Simulation summary

crystal; space group; case; functional; remark; result; measured
orthorhombic Nb1 S4 Ti1; Cmmm, no. 65; -; DFT (LDA); -; density of states within about 0.2 eV of the Fermi level 0.477 states/eV per atom; -
monoclinic Ga1 N3 Sc2; Pm, no. 6; -; DFT-PBEsol; -; "density 4.203 g/cm³; mean distance to the nearest neighbour 2.018 Å; lattice constant a 5.810 Å; lattice constant b 3.347 Å; lattice constant c 8.196 Å; β of the conventional cell 90.08 °"; -
Pb2SnTiO6; Amm2; +1% biaxial strain in the (001) plane, other dimensions held; DFT-PBEsol; -; computed band gap 2.15 eV; -
Mn2FeNi9; Cmmm; -; MEAM (force field); -; "shear modulus (Hill average) 76.40 GPa; Young's modulus (Hill average) 200.7 GPa"; -
HfTi2Fe; P4/mmm; -; PET-OMat-S (machine-learned potential); -; volume 16.2 Å³/atom; -
L11 NiCu; R-3m; -; DFT (LDA); -; volume 10.4 Å³/atom; -
rhombohedral Al2 C3 Zr5; R-3m, no. 166; -; DFT-PBEsol; -; formation energy -0.77 eV/atom; -
monoclinic Pd1 Pt1 Se4; P2_1/c, no. 14; uniaxial [001] strain of +0.8%; DFT-PBEsol; -; "lattice constant a 7.724 Å; lattice constant b 5.732 Å; lattice constant c 5.911 Å; density 7.836 g/cm³; mean distance to the nearest neighbour 2.426 Å; shortest distance from Se to its first shell of neighbours 2.402 Å"; -
tetragonal Cu1 In1 O2; P4mm, no. 99; -; PBE+D3(BJ); -; "density 7.186 g/cm³; mean distance to the nearest neighbour 2.074 Å; lattice constant a 3.959 Å; lattice constant c 3.102 Å; mean distance from the In site to its 4 nearest neighbours 2.337 Å"; -
orthorhombic O2 Zr1; Pca2_1, no. 29; (001)-plane biaxial strain: -0.5%; DFT-PBEsol; -; "lattice constant a 5.230 Å; lattice constant b 5.025 Å; lattice constant c 5.087 Å; density 6.122 g/cm³; mean distance to the nearest neighbour 2.062 Å; shortest distance from O to its first shell of neighbours 2.030 Å"; "O2 Zr1 (Pca21): a = 5.26, b = 5.068, c = 5.077 Å (diffraction, on the paper's own axes); unstrained O2 Zr1 (phase not stated): density 6.1 g/cm³ (structural zirconia ceramic)"
rhombohedral Lu1 O6 Y3; R3, no. 146; (0001)-plane biaxial strain: +2.4%; DFT-PBE; -; volume 14.9 Å³/atom; -
tetragonal Pt1 S1; P4_2/mmc, no. 131; (001)-plane biaxial strain: +0.75%; DFT-r2SCAN; -; lowest optical phonon at the zone centre (negative if imaginary) 108.4 cm⁻¹; -
monoclinic S3 Si1 Zn1; Cc, no. 9; uniaxial [001] strain of +1.5%; DFT-PBEsol; -; "longest distance from S to its first shell of neighbours 2.429 Å; mean transverse strain -0.455 %"; -
B2 IrAl; Pm-3m; at 3 GPa; DFT-r2SCAN; -; volume 13.3 Å³/atom; -
monoclinic In1 N4 Sc3; C2/m, no. 12; C2/m atomic arrangement with 38% mixed pairs; DFT-r2SCAN; -; volume 11.8 Å³/atom; -
ThCr2Si2-type ScCo2Si2; -; -; DFT-PBEsol; -; "density of states within about 0.2 eV of the Fermi level 0.509 states/eV per atom; Drude plasma energy (mean over directions) 3.968 eV; Drude plasma energy (in the basal plane) 3.396 eV; Drude plasma energy (along c) 4.916 eV; resistivity times mean free path, ρλ (mean over directions) 13.69 10⁻¹⁶ Ω m²; resistivity times mean free path, ρλ (in the basal plane) 16.63 10⁻¹⁶ Ω m²"; -
ZnAl2O4; -; sheet; MACE-MPA-0 (machine-learned potential); -; lowest optical phonon at the zone centre (negative if imaginary) 67.60 cm⁻¹; -
NaMgF3; Pnma; -; DFT-r2SCAN; -; longest distance from Mg to its first shell of neighbours 1.981 Å; -
trigonal S1 Sn3 Te2; P-3m1, no. 164; uniaxial [0001] strain of -1%; DFT-PBEsol; -; mean transverse strain 0.336 %; -
AlNO4; I-4; -; DFT-PBE; -; computed band gap 5.67 eV; -
orthorhombic SiS2; Ibam, no. 72; -; HSE06@PBE; -; computed band gap 3.70 eV; -
orthorhombic Ag1 Cu1 O1; Cmme, no. 67; -; DFT-HSE06; doubtful: the step to a band edge, which was taken from another method's bands, may not hold here; computed smallest direct gap 1.554 eV; -
orthorhombic Bi4 Nb3 Ta1; Pmm2, no. 25; pressure: 6 GPa; DFT-PBE; -; "longest distance from Ta to its first shell of neighbours 2.853 Å; change in volume -4.774 %"; -
MoSiC2; P63mc; +2% biaxial strain in the (10-10) plane, other dimensions held; AM05; -; density of states within about 0.2 eV of the Fermi level 0.356 states/eV per atom; -